crystal & space group & method & result & measured \\
\hline
Mg$_4$Cd$_6$SeS$_3$Te$_6$ & C2, monoclinic & hybrid DFT (HSE06) & D$_{calc}$ 4.613 g/cm3; average nearest-neighbor distance 2.685 Å; lattice parameter along the a axis 6.287 Å; unit cell dimension b 31.19 Å; c 6.287 Å; conventional unit cell angle β 90.00 deg & - \\
SnZnTe2 & Pmmn & rev-vdW-DF2 & D$_{calc}$ 5.804 g/cm3; average nearest-neighbor distance 2.846 Å; mean Te–neighbor distance (4 nearest neighbors) 2.925 Å & - \\
Y$_2$Ag$_2$Te$_3$Se & P$\bar{3}$m1, trigonal & hybrid DFT (HSE06) & D$_{calc}$ 6.369 g/cm3; average nearest-neighbor distance 2.960 Å; lattice parameter along the a axis 8.561 Å; c 7.027 Å; mean Se–neighbor distance (6 nearest neighbors) 3.040 Å; mean Te–neighbor distance (6 nearest neighbors) 3.033 Å & - \\
In2Al2GaP3S3 & Pmm2 & DFT (r2SCAN) & D$_{calc}$ 3.532 g/cm3; average nearest-neighbor distance 2.335 Å; lattice parameter along the a axis 3.909 Å; unit cell dimension b 11.91 Å; c 5.479 Å; mean Ga–neighbor distance (4 nearest neighbors) 2.369 Å & - \\
RuAgAuO$_5$ & Imm2, orthorhombic & r²SCAN+D3(BJ) & D$_{calc}$ 6.994 g/cm3; average nearest-neighbor distance 1.908 Å; mean Ag–neighbor distance (4 nearest neighbors) 2.354 Å; mean Au–neighbor distance (4 nearest neighbors) 2.027 Å & - \\
LaPtGe$_2$ & Cmcm, orthorhombic & DFT (r2SCAN) & D$_{calc}$ 9.400 g/cm3; average nearest-neighbor distance 2.691 Å; lattice parameter along the a axis 4.426 Å; unit cell dimension b 17.26 Å; c 4.433 Å; mean Ge–neighbor distance (3 nearest neighbors) 2.524 Å & a = 4.377, b = 17.186, c = 4.394 Å (X-ray diffraction, on the paper's own axes) \\
Ga$_4$Al$_2$PSb$_3$As$_2$ & P1, triclinic & hybrid DFT (HSE06) & D$_{calc}$ 4.800 g/cm3; average nearest-neighbor distance 2.476 Å; lattice parameter along the a axis 7.171 Å; unit cell dimension b 7.172 Å; c 7.974 Å; mean As–neighbor distance (4 nearest neighbors) 2.482 Å & - \\
Ru$_4$Co$_5$ & I4/mmm, tetragonal & DFT (r2SCAN) & D$_{calc}$ 10.53 g/cm3; lattice parameter along the a axis 7.802 Å; c 3.622 Å; mean Ru–neighbor distance (12 nearest neighbors) 2.598 Å & - \\
In$_3$BiS$_2$SeTe$_3$ & Imm2, orthorhombic & DFT (r2SCAN) & D$_{calc}$ 6.429 g/cm3; average nearest-neighbor distance 2.833 Å; lattice parameter along the a axis 4.320 Å; unit cell dimension b 5.743 Å; c 22.47 Å; mean In–neighbor distance (6 nearest neighbors) 2.990 Å & - \\
NbPdGe & Pnma, orthorhombic & DFT (r2SCAN) & D$_{calc}$ 9.490 g/cm3; average nearest-neighbor distance 2.545 Å; lattice parameter along the a axis 6.561 Å; unit cell dimension b 3.801 Å; c 7.634 Å; mean Pd–neighbor distance (4 nearest neighbors) 2.490 Å & - \\
Nb$_4$BC$_7$ & P$\bar{6}$m2, hexagonal & DFT (r2SCAN) & D$_{calc}$ 7.107 g/cm3; average nearest-neighbor distance 1.842 Å; lattice parameter along the a axis 2.757 Å; c 16.55 Å; mean B–neighbor distance (3 nearest neighbors) 1.592 Å; mean C–neighbor distance (3 nearest neighbors) 1.635 Å & - \\
Ag$_2$Se$_3$STa$_2$O$_{14}$ & Pm, monoclinic & HSE06+D3 & D$_{calc}$ 5.651 g/cm3; average nearest-neighbor distance 1.769 Å; lattice parameter along the a axis 6.720 Å; unit cell dimension b 7.240 Å; c 6.792 Å; conventional unit cell angle β 107.8 deg & - \\
MgZnTi$_2$O$_6$ & R3, rhombohedral & DFT-PBEsol & D$_{calc}$ 4.570 g/cm3; average nearest-neighbor distance 1.900 Å; lattice parameter along the a axis 5.054 Å; c 13.87 Å; mean Zn–neighbor distance (6 nearest neighbors) 2.125 Å; mean Mg–neighbor distance (6 nearest neighbors) 2.098 Å & - \\
Al2In2CaSrTe4Se4 & #3 & hybrid DFT (HSE06) & D$_{calc}$ 4.681 g/cm3; average nearest-neighbor distance 2.622 Å; lattice parameter along the a axis 6.778 Å; unit cell dimension b 8.006 Å; c 8.092 Å; conventional unit cell angle β 90.37 deg & - \\
Ti4PdPt3 & Fmm2 & DFT (r2SCAN) & D$_{calc}$ 11.86 g/cm3; average nearest-neighbor distance 2.724 Å; lattice parameter along the a axis 5.534 Å; unit cell dimension b 9.210 Å; c 9.702 Å; mean Pt–neighbor distance (12 nearest neighbors) 2.795 Å & - \\
Pb$_2$Sn$_2$MgCdSe$_6$ & C2, monoclinic & hybrid DFT (HSE06) & D$_{calc}$ 6.643 g/cm3; average nearest-neighbor distance 2.851 Å; lattice parameter along the a axis 7.315 Å; unit cell dimension b 12.61 Å; c 7.317 Å; conventional unit cell angle β 110.8 deg & - \\